Simulation summary

- TiCuAl2 (R3m): EAM (force field) (remark: without LO-TO splitting) ω_max(Γ) 292 cm^-1
- LiBiCr4O8 (Imm2): PBEsol length of lattice vector a 6.089 Å, cell parameter along the b axis 6.090 Å, cell length c 8.363 Å, density 5.910 g/cc, nearest-neighbor distance averaged over all atoms 2.007 Å
- Nb3WO8 (Cmmm), +0.75% biaxial strain in the (100) plane: PBEsol cell volume per atom 11.6 Å^3/atom
- VW (Cmmm), +2% biaxial strain in the (001) plane, other dimensions held: r2SCAN theoretical energy band gap 0.00 eV
- AlGaCdS4, 2D form: optB88-vdW E_form -0.81 eV atom⁻¹
- HfTi2Ta3N6 (Pmm2): MACE-MPA-0 (machine-learned potential) cell volume per atom 10.6 Å^3/atom
- ordered PbSe0.5Te0.5 (P4/mmm): PBEsol length of lattice vector a 4.446 Å, cell length c 6.287 Å, density 8.299 g/cc, nearest-neighbor distance averaged over all atoms 3.143 Å
- In2GaAlN4 (Pm), -1% uniaxial strain along [010]: LDA hole effective mass (harmonic mean over directions) 0.351 m₀, total energy per atom referenced to zero strain 0.808 meV/atom, uniaxial normal stress (compression negative) -2.002 GPa
- LiAgCS3 (Cc): PBEsol cell volume per atom 17.9 Å^3/atom
- In3GaPSb2As (Pmm2), -1% uniaxial strain along [001]: PBEsol cell volume per atom 29.0 Å^3/atom
- Ta2S5 (Pmmn): MACE-MPA-0 (machine-learned potential) (remark: doubtful: it relaxed to a cell whose proportions differ from the given one's by over 8%) wavenumber of the lowest-lying optical phonon at the Brillouin zone centre (negative if imaginary) 12.14 cm^-1
- alpha-germanium(II) selenide, -1.5% uniaxial strain along [001]: rev-vdW-DF2 length of lattice vector a 11.11 Å, cell parameter along the b axis 3.924 Å, cell length c 4.305 Å, density 5.367 g/cc, nearest-neighbor distance averaged over all atoms 2.580 Å, shortest Ge–neighbor distance in the first coordination shell 2.580 Å [observed: GeSe (Pnma): a = 10.818, b = 3.833, c = 4.388 Å (powder XRD, on the paper's own axes); unstrained GeSe (orthorhombic, Pnma): density = 5.52 g/cm³]
- MoCo2 (Fd-3m), -0.75% uniaxial strain along [001]: LDA (remark: doubtful) cell volume per atom 11.3 Å^3/atom
- CsKTeCl6 (F-43m): vdW-DF-C09 conduction-band effective mass 0.49 m₀
- hexagonal dipraseodymium trioxide, -4.5% uniaxial strain along [1-100], other dimensions held: PBE electronic density of states near the Fermi level (within about 0.2 eV) 1.777 states/eV per atom, spin polarization around the Fermi energy 100 %, largest atomic spin magnetic moment 1.818 Bohr magnetons, total energy per atom referenced to zero strain 21.64 meV/atom, uniaxial normal stress (compression negative) -10.55 GPa
- TiCu (P-6m2), -0.8% biaxial strain in the (0001) plane: PBEsol cell volume per atom 13.7 Å^3/atom [observed: unstrained TiCu (P4/mmm): volume = 14.08 Å³/atom (diffraction)]
- rock-salt AlP (Fm-3m): r2SCAN electronic density of states near the Fermi level (within about 0.2 eV) 0.286 states/eV per atom, average Fermi velocity 6.335 10⁵ m/s, energy relative to wurtzite 363.3 meV/atom
- orthorhombic LISe, -2% biaxial strain in the (010) plane: PBEsol hole effective mass (harmonic mean over directions) 0.467 m₀, total energy per atom referenced to zero strain 3.427 meV/atom, average in-plane normal stress (+ tensile, − compressive) -0.979 GPa
- LiGaSe2 (P-4m2), Pm order with 67% unlike pairs: PBEsol+D3(BJ) (remark: doubtful: it includes the strain energy of another functional's geometry) energy relative to the ordered R3m structure -86.42 meV/atom
- ZrSSe (P63mc): optB88-vdW cell volume per atom 24.3 Å^3/atom
- beta-indium(II) selenide: LDA theoretical energy band gap 0.29 eV [observed: band gap = 1.34 eV (as the energy of the lowest free exciton, at 17 K, by optical absorption, on a single crystal)]
- NbMoCSi (R3m): r2SCAN cell volume per atom 13.6 Å^3/atom
- La4AgAuCu2Se8 (P2), +3% uniaxial strain along [010], other dimensions held: PET-OMat-S (machine-learned potential) total energy per atom referenced to zero strain 3.618 meV/atom, uniaxial normal stress (compression negative) 1.497 GPa
- ReWMo2O12 (I4mm), +1.2% uniaxial strain along [001]: MACE-MPA-0 (machine-learned potential) total energy per atom referenced to zero strain 0.740 meV/atom, uniaxial normal stress (compression negative) 1.321 GPa
- Mg2CdZnO4 (P4/mmm): PW91 (remark: doubtful: it includes the strain energy of another functional's geometry) E_form -1.86 eV atom⁻¹
- BiAlPAs (P3m1): r2SCAN cell volume per atom 27.7 Å^3/atom
- rock-salt CdS (Fm-3m), started as Pmmn: PBEsol+D3(BJ) cell volume per atom 19.1 Å^3/atom [observed: CdS (F-43m): volume = 24.81 Å³/atom (diffraction)]
- TaMoS4 (Pm): r2SCAN electronic density of states near the Fermi level (within about 0.2 eV) 0.401 states/eV per atom
- Y3Sc3InN7 (R3m), +1.5% biaxial strain in the (0001) plane: PBEsol total energy per atom referenced to zero strain 7.041 meV/atom, average in-plane normal stress (+ tensile, − compressive) 5.912 GPa
- GaB5N3P3 (Amm2): r2SCAN electronic density of states near the Fermi level (within about 0.4 eV) 0.275 states/eV per atom
- Ba2LaTi3O9 (P-3m1): PET-OMat-S (machine-learned potential) bulk modulus 169 GPa
- SnZnO2 (P4mm), at 1.5 GPa: LDA conduction-band effective mass 0.43 m₀